First-principles data

[PET-OMat-S (machine-learned potential)] Ir-Pt compound IrPt (space group P4/nmm) (remark: without LO-TO splitting): top optical phonon = 195 cm-1
[MACE-MPA-0 (machine-learned potential)] Pd-Ni-In compound Pd2NiIn4 (space group R-3m): shear modulus (Hill average) = 15.79 GPa, Young's modulus (Hill average) = 44.06 GPa, elastic constant C11 = 80.83 GPa, elastic constant C12 = 64.30 GPa, elastic constant C13 = 61.23 GPa, elastic constant C33 = 94.51 GPa
[DFT-PBEsol] Rh-Ir-Al compound Rh2IrAl3 (space group P4/mmm) (remark: without LO-TO splitting): top optical phonon = 416 cm-1
[HISS] MgHg6Se6Te (space group R3m): calculated band gap = 0.36 eV
[DFT-PBEsol] Y-Sc-Cd-Ag compound YScCdAg (space group P4mm): density of states within about 0.2 eV of the Fermi level = 0.988 states/eV per atom, mean Fermi velocity = 2.889 10⁵ m/s, Drude plasma energy (mean over directions) = 3.725 eV, Drude plasma energy (in the basal plane) = 4.131 eV, Drude plasma energy (along c) = 2.739 eV, resistivity times mean free path, ρλ (mean over directions) = 13.58 10⁻¹⁶ Ω m²
[DFT (r2SCAN)] CaAg2 (space group Imma), -3% biaxial strain in the (010) plane: lattice constant a = 4.538 Å, lattice constant b = 7.490 Å, lattice constant c = 7.870 Å, density = 6.352 g/cm³, mean distance to the nearest neighbour = 2.831 Å, shortest distance from Ag to its first shell of neighbours = 2.668 Å; vs lab value: CaAg2 (Imma): a = 4.68, b = 7.26, c = 8.14 Å (diffraction, on the paper's own axes)
[HSE06+D3] Zr3S2Se4 (space group R3), 1.5 GPa: calculated band gap = 1.04 eV
[DFT (r2SCAN)] ordered W0.75Mo0.25Ta2 (space group Immm), 16 GPa (remark: without LO-TO splitting): top optical phonon = 239 cm-1